formula & symmetry & method & remark & enthalpy of formation [eV atom⁻¹] & experimental value \\
\hline
MgCd2HgSe4 & Pmm2 & rMS-RPBEl & - & -0.63 & - \\
tetragonal VMo5Ni2 & P-4m2 & PET-OMat-S (machine-learned potential) & - & 0.00 & - \\
alpha2-trititanium aluminide & - & PBEsol & - & -0.29 & formation enthalpy -100 kJ/mol \\
Nb4Ag3 & P6/mmm & MACE-MPA-0 (machine-learned potential) & - & 0.30 & - \\
tetragonal CaZnSi & P4/nmm & PBEsol & - & -0.44 & - \\
ZrSeS & Cm & SevenNet-0+D3(BJ) (machine-learned potential) & - & -1.46 & - \\
trigonal Pb2CdSe2Te & P3m1 & r2SCAN & - & -0.59 & - \\
LuAgOS & Cmme & PBEsol & - & -1.93 & - \\
LuAu2In2 & I4/mmm & r2SCAN & - & -0.48 & - \\
monoclinic InB3P2Sb2 & C2 & r2SCAN & - & 0.16 & - \\
β-ZrSi & Cmcm & RPA@r2SCAN & - & -0.92 & ZrSi (phase not stated): formation enthalpy -148 kJ/mol, or -0.767 eV/atom \\
CdAg2SnTe4 & I-42m & LDA & doubtful: it includes the strain energy of another functional's geometry & -0.11 & - \\
Rb2LiMoF6 & Fm-3m & r2SCAN & - & -2.96 & - \\
trigonal Ta4Ga2CN & P-3m1 & PBEsol & - & -0.64 & - \\
monoclinic Cu2HgCl2Br2 & C2 & LDA & doubtful: it includes the strain energy of another functional's geometry & -0.60 & - \\
CsClF6 & R-3 & PBEsol+D3(BJ) & doubtful: it includes the strain energy of another functional's geometry & -1.37 & - \\
orthorhombic BaScCuTe3 & Cmcm & PBEsol & - & -1.17 & - \\
rhombohedral NaRhF6 & R-3 & r2SCAN+D3(BJ) & - & -1.99 & - \\
orthorhombic W3Ru & Immm & PET-MAD-S 1.6 (machine-learned potential) & - & 0.10 & - \\
monoclinic Mo2Ru2CN & Pm & LDA & - & -0.14 & - \\
hexagonal W6GeSi2 & P-62m & PBEsol & - & 0.04 & - \\
W2Ru2GeSi7 & P4mm & MACE-MPA-0 (machine-learned potential) & - & -0.21 & - \\
tetragonal MgCd4S5 & I-4m2 & r2SCAN+D4 & doubtful: it includes the strain energy of another functional's geometry & -1.00 & - \\
trigonal GaB2P2Sb & P3m1 & PBEsol+D3(BJ) & - & 0.06 & - \\